| Compound | Space group | Case | Theory | Remark | Result | observed |
|---|---|---|---|---|---|---|
| ScGa₂Al₂N₅ | R3m | -0.5% (0001) biaxial strain | r2SCAN | - | strain energy 0.770 meV per atom; avg. in-plane stress (+ = tension) -2.150 GPa | - |
| K₂SrIn | P4/mmm | - | HSE06 | - | mean atomic volume 51.3 Å3/atom | - |
| ordered Ga₀.₅Al₀.₅P | C2/m | 0.5 GPa | r2SCAN | without LO-TO splitting | highest optical phonon frequency at Γ 472 cm⁻¹ | - |
| MgZn₃Se₂Te₂ | Cm | - | HSE06 | - | mean bond length between the Mg site and its 4 nearest neighbours 2.646 Å | - |
| Ti6CuSn2 | P-62m | - | PBEsol | - | wavenumber of the lowest-lying optical phonon at the Brillouin zone centre (negative if imaginary) 101.6 cm⁻¹; basal-plane ρ_e-ph at 300 K 241.5 μΩ-cm; phonon-limited electrical resistivity ρ_c at 300 K 35.12 μΩ-cm; electron-phonon coupling constant λ 0.616; electronic mean free path ℓ at 300 K 1.800 nm | - |
| rock-salt TiN | - | +2% (111) biaxial strain, out-of-plane dimension fixed | GFN1-xTB (tight binding) | without LO-TO splitting | highest optical phonon frequency at Γ 254 cm⁻¹ | - |
| SnPtS₂Se₂ | Imm2 | - | PET-OMat-S (machine-learned potential) | - | wavenumber of the lowest-lying optical phonon at the Brillouin zone centre (negative if imaginary) 61.61 cm⁻¹; average lattice thermal conductivity at 300 K 9.862 W m-1 K-1; average lattice thermal conductivity of the isotopically pure crystal at 300 K 10.09 W m-1 K-1 | - |
| AlAsO₄ | I4₁/amd | - | r2SCAN+D3(BJ) | - | mean atomic volume 9.7 Å3/atom | AlAsO4 (P3121): volume 13.61 Å³/atom (173 K, diffraction) |
| full-Heusler FeCo₂Sn | - | - | r2SCAN+rVV10 | - | DOS within ~0.2 eV of E_F 0.144 states/eV per atom; spin polarization near E_F 96.72 %; maximum local spin moment 3.202 Bohr magnetons | - |
| Li₂MgCdN₂ | R3m | - | PET-OMat-S (machine-learned potential) | - | incompressibility 93 GPa | - |
| SrMg₂InSn | Fmm2 | - | PBEsol | - | mean atomic volume 27.3 Å3/atom | - |
| SrCa2F6 | P-31m | - | r2SCAN+D3(BJ) | - | total (electronic + ionic) dielectric constant 9.4 | - |